Calculations on a neutral Ga vacancy in Sc$_{2}$Rh$_{4}$ZnGa in P4/mmm, no. 123 (supercell of 32 atoms) with PBEsol yield an electronic density of states near the Fermi level (within about 0.4 eV) of 0.445 states/eV per atom. With HSE12+SOC, we obtain for a (0 1 0) slab of In$_{3}$Al$_{2}$NP$_{4}$ in Cm, no. 8 (3.9-Å-thick slab) a computed minimum direct energy gap of 3.258 eV. With HISS, we obtain for PdNi$_{2}$Al$_{3}$ in P4/mmm, no. 123 an electronic density of states near the Fermi level (within about 0.2 eV) of 0.264 states/eV per atom. Calculations on Sb substituting for Te (site 3 of 4) in Cd5ZnTe6 in R3 (1 in 12) with r²SCAN yield a computed energy separation between the highest filled and lowest empty states of 0.000 eV. With rev-vdW-DF2, we obtain for a freestanding sheet of RhSeI in P2$_{1}$/m, no. 11 (1-layer slab) an ionization energy of 5.34 eV. Calculations on Ti$_{2}$GaN MAX phase with PET-OMat-S (machine-learned potential) yield a cell volume per atom of 13.2 Å^3/atom. Calculations on Y$_{3}$Cu$_{4}$Zn$_{2}$ in C2/m, no. 12 with PET-MAD-S 1.6 (machine-learned potential) yield a cell volume per atom of 18.7 Å^3/atom. With PBEsol+DMFT, we obtain for Co substituting for Mn in MnGe2 in I4/mcm (1 in 8) (remark: doubtful: the result may owe much to the strain of another method's geometry) a largest persistent d-electron local moment in the paramagnet of 2.841 μ_B and a maximum instantaneous local moment of a d shell of 3.167 μ_B. With PBEsol, we obtain for the (101) surface of HfTi2Si2 in P4/mbm (7.5 Å film) a specific surface energy of 2.56 J m-2. Calculations on Cs$_{2}$Zn$_{2}$STe$_{2}$ in C2/m, no. 12 with OFR2 (remark: doubtful: it includes the strain energy of another functional's geometry) yield a ΔE$_{f}$ of -0.91 eV atom⁻¹. With WC, we obtain for a (1 0 0) slab of Ca$_{2}$Cu$_{3}$O$_{5}$ in Cmmm, no. 65 (3.8-Å-thick slab) (remark: doubtful) a work function of 4.72 eV. Calculations on a (1 1 0) slab of TaWMo$_{2}$ in P4/mmm, no. 123 (9.0-Å-thick slab) with r²SCAN yield a specific surface energy of 3.12 J m-2. With r²SCAN+D3(BJ), we obtain for a freestanding sheet of RuS in P4/nmm, no. 129 (2-layer) a work function of 4.80 eV. With optB86b-vdW, we obtain for a (10$\bar{1}$1) slab of Sc$_{2}$Ag$_{2}$C in R$\bar{3}$m, no. 166 (11.2-Å-thick slab) an electronic density of states near the Fermi level (within about 0.2 eV) of 0.609 states/eV per atom. Calculations on the (10-10) surface of TiCrAs in P-62m (11.4 Å film) with PBEsol yield a work function of 4.23 eV. Calculations on P at the O position in AcOH in R$\bar{3}$m, no. 166 (1 in every 8 substituted) with HSE06 yield a computed max. energy gap near E$_{F}$ of 1.799 eV, a computed energy separation between the highest filled and lowest empty states of 0.000 eV and a total spin magnetic moment of the cell of 1 μ_B. With PET-OMat-S (machine-learned potential), we obtain for ScInS$_{2}$ in P6$_{3}$/mmc, no. 194 (remark: without LO-TO splitting) an ω$_{max}$(Γ) of 347 cm⁻¹. Calculations on spodumene (LiAlSi$_{2}$O$_{6}$) with PBEsol yield a cell volume per atom of 9.8 Å^3/atom. In experiments on it, the volume is 9.76 Å³/atom (298 K, diffraction). Calculations on a neutral Si vacancy (9-fold site) in HfNi6Si4 in P-6m2 (33-atom cell) with r²SCAN yield a mean radial displacement of the defect's first coordination shell (positive outward) of -0.043 Å and a max. displacement of host atoms of 0.067 Å. With r²SCAN, we obtain for the (11-20) surface of Li2TiN2 in P-3m1 (9.1 Å film) an ionization energy of 3.82 eV. With WC, we obtain for a neutral I vacancy in Ba$_{2}$H$_{3}$I in P$\bar{3}$m1, no. 164 (supercell of 24 atoms) a total spin magnetic moment of the cell of 1 μ_B and a maximum site-projected spin moment of 0.011 μ_B. With SCAN+rVV10, we obtain for Si at the Al position in ZrCu$_{4}$Al in F$\bar{4}$3m, no. 216 (1 in every 4 substituted) an electronic density of states near the Fermi level (within about 0.4 eV) of 0.556 states/eV per atom. With TM, we obtain for Cu at the Ru position in Ta$_{2}$CrRu in Fm$\bar{3}$m, no. 225 (1 in every 8 substituted) an electronic density of states near the Fermi level (within about 0.4 eV) of 0.434 states/eV per atom. With optB88-vdW, we obtain for AtBr$_{2}$Cl in Cmc2$_{1}$, no. 36 a hole eff. mass (directional harmonic avg.) of 1.407 m₀. Calculations on Mn substituting for Co in CaCoSb2 in P4/nmm (1 in 8) with r²SCAN+rVV10 yield an electronic density of states near the Fermi level (within about 0.4 eV) of 0.490 states/eV per atom, a spin polarization around the Fermi energy of -6.06 %, a total spin magnetic moment of the cell of 13.71 μ_B and a maximum site-projected spin moment of 3.970 μ_B. With PBEsol, we obtain for a (1 1 0) slab of V$_{3}$Cr$_{2}$Ru in P4/mmm, no. 123 (6.2-Å-thick slab) an electronic density of states near the Fermi level (within about 0.2 eV) of 1.341 states/eV per atom. Calculations on InGa$_{3}$AlSb$_{5}$ in Cm, no. 8 with PET-OMat-S (machine-learned potential) yield a Debye characteristic temperature from elastic data of 231.8 K. With HSE06, we obtain for Ga$_{4}$BAs$_{5}$ in R3m, no. 160 a computed max. energy gap near E$_{F}$ of 0.638 eV and a computed energy separation between the highest filled and lowest empty states of 0.638 eV. With BEEF-vdW, we obtain for a (1 1 0) slab of TaNb$_{2}$As in I$\bar{4}$, no. 82 (14.5-Å-thick slab) an electronic density of states near the Fermi level (within about 0.2 eV) of 0.817 states/eV per atom. With r²SCAN, we obtain for a neutral Pt vacancy (site 1 of 4) in WPt$_{9}$Cu$_{2}$ in P4/mmm, no. 123 (supercell of 48 atoms) an electronic density of states near the Fermi level (within about 0.4 eV) of 0.857 states/eV per atom. With HSE06, we obtain for a (0 1 0) slab of Y$_{6}$BSe$_{3}$S$_{2}$ in C2/m, no. 12 (5.9-Å-thick slab) an electronic density of states near the Fermi level (within about 0.2 eV) of 0.401 states/eV per atom. Calculations on MgAg2SnSe4 in I-42m with r²SCAN yield a cell length a of 5.940 Å and a c-axis lattice parameter of 12.43 Å.